First-principles data

According to r2SCAN+rVV10, GaAsO₄ [No. 14] (nonmagnetic calculation) has a volume of 11.8 Å³/atom. When GaAsO4 (P3121) is measured, the volume is 13.63 Å³/atom (293 K, diffraction).

At the r2SCAN+rVV10 level, Ru₂GaAs [No. 4] shows a volume of 14.3 Å³/atom.

According to r2SCAN+U+rVV10, TiO(SO4) [P4/n] has a volume of 11.0 Å³/atom. Experimentally, TiO(SO4) (Pnma) has a volume of 12.95 Å³/atom (298 K, diffraction).

According to r2SCAN+rVV10, NaCr₄Ru(CO)₂₀(C₂HNF₂)₃(CN)F₂ [No. 1] has a volume of 13.5 Å³/atom.

According to r²SCAN, ErZnSi [No. 194] has a volume of 18.9 Å³/atom.

At the r2SCAN+rVV10 level, NbBO4 [I41/amd] shows a volume of 8.8 Å³/atom. In experiments on NbBO4 (I41/amd), the volume is 8.81 Å³/atom (diffraction).

At the HSE level, Y₃ScO₆ [No. 148] shows a volume of 14.0 Å³/atom.

At the r2SCAN+rVV10 level, Ti₂VO₆ [No. 12] shows a volume of 11.2 Å³/atom.

At the r2SCAN+rVV10 level, Cs3BiSe3 [P213] shows a volume of 41.8 Å³/atom.

At the r²SCAN level, ZnGaPS [No. 31] shows a volume of 20.0 Å³/atom.

At the r²SCAN level, NaFe2Ni [Cmcm] shows a volume of 16.5 Å³/atom.

According to r2SCAN+U, KFe5Si2O12 [C2] has a volume of 12.9 Å³/atom.